Q: What does r2SCAN0 give for wurtzite CdS (space group P63mc)?
A: The computed widest gap in the density of states around E$_F$ is 3.145 eV and the computed energy separation between the highest filled and lowest empty states is 3.145 eV.
In experiments on it, the band gap is 2.5 eV.

Q: What does HSE give for a (10-10) film of Sc3Pt2Ga3 (about 12 Å thick (on the ordered crystal's own axes), with Pd for the outermost Pt)?
A: The computed band-gap energy is 0.0 eV.

Q: What does GGA-PBEsol give for a neutral Al-on-V antisite in V2AlN (space group P63/mmc) (32-atom cell)?
A: The density of states within about 0.4 eV of the Fermi energy is 0.664 states/eV per atom.

Task: estimate the TM result for the NiHfP(010) surface (space group Pnma) (7.3 Å film) (remark: doubtful: it includes the strain energy of another functional's geometry).
Answer: surface energy γ 2.5 J m-2

Q: What does r²SCAN give for the TiWO$_4$(110) surface (space group Pmc2$_1$) (3.6 Å film)?
A: The electron affinity χ is 4.3 eV.

Task: estimate the GGA-PBEsol result for Hf substituting for Cd in CdSe (space group Fm-3m) (3.7% Hf).
Answer: density of states within about 0.4 eV of the Fermi energy 0.089 states/eV per atom

Task: estimate the GGA-PBEsol result for the Al$_2$TaTi$_3$C$_2$(11-20) surface (space group P3m1) (4.6 Å film).
Answer: work function φ 3.8 eV

Q: What does optPBE-vdW give for Ca2MnBr6 (space group C2/m) (remark: doubtful: it includes the strain energy of another functional's geometry)?
A: The formation energy from the elements is -1.9 eV/atom.

Task: estimate the r²SCAN result for a neutral Ru-on-Al antisite (site 3 of 6) in Al$_6$Cu$_2$RuW (space group Amm2) (30-atom cell).
Answer: density of states within about 0.4 eV of the Fermi energy 0.399 states/eV per atom

Q: What does HSE give for N on the C site (site 2 of 3) in Mo$_4$Ti$_3$HfC$_8$ (space group P-1) (1 in 24) (remark: doubtful: the cell isn't fully relaxed)?
A: The substitution energy is -1.4 eV.

Q: What does GGA-PBEsol give for a neutral N vacancy (next to 2 Ga and 4 Sc) in ScGaN2 (space group C2/m) (32-atom cell, from the pure elements)?
A: The defect formation enthalpy ΔH$_f$ is 3.2 eV.

Task: estimate the DFT-LDA result for LuY$_3$LaP$_5$ (space group Cm).
Answer: density of states within about 0.4 eV of the Fermi energy 0.140 states/eV per atom

Task: estimate the r2SCAN+rVV10 result for the Ni$_2$RhNb(001) surface (space group Pmmn) (4.6 Å film).
Answer: surface energy γ 3.0 J m-2

Q: What does HSE give for a neutral Rb vacancy in RbMnSe2 (space group I-4m2) (36-atom cell)?
A: The total magnetization of the cell is 35 Bohr magnetons and the largest atomic spin magnetic moment is 4.189 Bohr magnetons.

Q: What does WC give for the SnCaSr(110) surface (space group F-43m) (13.6 Å film)?
A: The valence band maximum below the vacuum level is 3.3 eV.

Q: What does MEAM (force field) give for the Ni$_7$Ti$_5$(10-10) surface (space group P-3m1) (4.1 Å film)?
A: The surface energy γ is 2.5 J m-2.

Q: What does r2SCAN0 give for Zr on the Zn site in ilmenite-type zinc metastannate (space group R-3) (1 in 8)?
A: The computed widest gap in the density of states around E$_F$ is 2.457 eV and the computed energy separation between the highest filled and lowest empty states is 2.418 eV.
As measured, undoped ZnSnO3 (R-3) has a band gap of 3.7 eV (powder, optical absorption).

Q: What does MACE-MPA-0 (machine-learned potential) give for Ag on the In site in AlInZnZr (space group Pmmm) (1 in 8)?
A: The substitution energy is 0.0 eV.

Task: estimate the HSE result for a neutral vacancy on the Si sublattice (site 2 of 3) in Ir$_3$MnLa$_2$Si$_4$ (space group P-4m2) (30-atom cell, from the pure elements) (remark: doubtful: it includes the strain energy of another functional's geometry).
Answer: defect formation enthalpy ΔH$_f$ 2.7 eV

Task: estimate the GGA-PBEsol result for the Al$_5$ZrSc$_2$(100) surface (space group I4/mmm) (8.2 Å film).
Answer: density of states within about 0.2 eV of the Fermi energy 0.583 states/eV per atom

Q: What does GGA-PBEsol give for a neutral Al-on-Y antisite in AlCuPdY$_3$Mg$_3$ (space group P3) (27-atom cell)?
A: The density of states within about 0.4 eV of the Fermi energy is 0.674 states/eV per atom.

Task: estimate the rVV10 result for a 2D form of monoclinic Sb2SSeTe (space group C2/m) (layer count 1).
Answer: effective mass of electrons 0.12 m_e

Q: What does DFT-LDA give for the trinickel aluminide(001) surface (space group Pmmn) (8.6 Å film)?
A: The density of states within about 0.2 eV of the Fermi energy is 1.270 states/eV per atom.

Q: What does PET-OMat-S (machine-learned potential) give for Al$_4$Co$_3$ (space group R-3m)?
A: The modulus of rigidity (Hill average) is 84.13 GPa, the Young's modulus (Voigt–Reuss–Hill average) is 211.5 GPa, the c$_{11}$ is 270.8 GPa, the c$_{12}$ is 93.51 GPa, the c$_{13}$ is 81.24 GPa and the c$_{33}$ is 252.4 GPa.

Q: What does r2SCAN+rVV10 give for Cd substituting for Cu (next to 4 Au, 4 Cu and 4 Zn) in Au2Cu3Zn3 (space group Pmmm) (1 in 12)?
A: The substitution energy is 0.3 eV.

Task: estimate the r²SCAN result for neutral H in an interstitial position in Y$_8$As$_3$PS$_3$ (space group R-3m) (30-atom cell).
Answer: density of states within about 0.4 eV of the Fermi energy 0.341 states/eV per atom

Task: estimate the rSCAN result for AgNb (space group Pm-3m).
Answer: mixing energy relative to Nb and Ag in the Im-3m structure 544.2 meV per atom

Q: What does SevenNet-0 (machine-learned potential) give for a neutral vacancy on the Au sublattice (site 1 of 3) in Sn$_8$Cu$_5$Au$_3$ (space group P3m1) (48-atom cell, from the pure elements)?
A: The defect formation enthalpy ΔH$_f$ is 0.8 eV.

Q: What does HSE03 give for the (11-20) surface of Zr2N2S (space group P-3m1) (7.2 Å film)?
A: The electron affinity χ is 3.1 eV.

Task: estimate the GGA-PBEsol result for Bi on the Fe site in FeNa$_6$S$_4$ (space group P6$_3$mc) (1 in 4).
Answer: density of states within about 0.4 eV of the Fermi energy 0.268 states/eV per atom, spin polarisation near the Fermi level -85.46 %, total magnetization of the cell 11.02 Bohr magnetons and largest atomic spin magnetic moment 3.028 Bohr magnetons

Q: What does MS-B86bl give for a neutral vacancy on the Ni sublattice (next to 5 Au, 3 In and 3 Ni) in In$_3$Au$_3$Ni$_3$Pd (space group P3m1) (30-atom cell, from the pure elements) (remark: doubtful: it includes the strain energy of another functional's geometry)?
A: The defect formation enthalpy ΔH$_f$ is 0.5 eV.

Q: What does GGA-PBEsol give for Zn$_2$CaCs$_2$S$_4$ (space group C2/m)?
A: The V/N is 26 A^3/atom.